First-principles data

* 4H-PbI2: r2SCAN+D3(BJ) volume per atom 43.0 Å³/atom [experiment: volume = 41.84 Å³/atom (diffraction)]
* cubic tin carbide Sn7C (P-43m): PBE+D3(BJ) volume per atom 30.2 Å³/atom
* monoclinic ordered GeS0.5Te0.5 (Cm): DFT-PBE volume per atom 24.6 Å³/atom
* cubic cobalt carbide Co4C (Pm-3m): DFT (LDA) (remark: doubtful) volume per atom 9.5 Å³/atom
* Hf3Si2 (P4/mbm): DFT-r2SCAN volume per atom 17.9 Å³/atom
* ZrSc2Ru3P3 (Amm2): DFT (LDA) volume per atom 14.5 Å³/atom
* CuAu-ordered Ga2PAs (P-4m2): PBE+D4 volume per atom 21.3 Å³/atom
* trigonal intermetallic Cu2GaAl2 (P3m1): PET-OMat-S (machine-learned potential) volume per atom 15.0 Å³/atom
* Pb2ZrTiO6 (I4mm): LAK volume per atom 14.1 Å³/atom
* tetragonal lithium iron oxide LiFeO2 (I4_1/amd): rigid-ion Morse (force field) volume per atom 8.4 Å³/atom
* hexagonal ordered Mg1.5Zn0.5In (P-62m): DFT-PBE volume per atom 22.5 Å³/atom
* PbCdSSe (R3m): DFT-PBEsol volume per atom 24.0 Å³/atom
* orthorhombic GeAsSe (Pnna): PET-OMat-S+D3(BJ) (machine-learned potential) volume per atom 25.3 Å³/atom [experiment: volume = 24.94 Å³/atom (diffraction)]
* monoclinic ZrHfN2O (Cm): DFT-PBEsol volume per atom 11.8 Å³/atom
* tetragonal ordered Sc0.5In0.5N (P4/mmm): DFT-PBEsol volume per atom 11.9 Å³/atom
* SnSi2GeO8 (P2): rigid-ion Morse (force field) (remark: doubtful: it relaxed to a cell whose proportions differ from the given one's by over 8%) volume per atom 9.8 Å³/atom
* monoclinic ordered Sc0.4In0.4Ga0.2N (Cm): PET-OMat-S (machine-learned potential) volume per atom 11.8 Å³/atom
* trigonal indium titanium arsenide InTiAs2 (P3m1): PET-OMat-S (machine-learned potential) volume per atom 27.1 Å³/atom
* cubic ordered CsBr0.75Cl0.25 (Im-3m): PET-OMat-S (machine-learned potential) volume per atom 41.2 Å³/atom
* Ti2CTe2 (I4/mmm): DFT (LDA) volume per atom 21.4 Å³/atom
* Sc3In2N5 (C2/m): PET-OMat-S (machine-learned potential) volume per atom 12.1 Å³/atom
* monoclinic intermetallic Au3AgCu2Sn2 (Pm): DFT-PBE volume per atom 18.2 Å³/atom
* P-AuBr: PET-OMat-S+D3(BJ) (machine-learned potential) volume per atom 27.2 Å³/atom [experiment: volume = 28.02 Å³/atom (diffraction)]
* tetragonal AlBN2 (P-4m2): DFT-PBE volume per atom 8.2 Å³/atom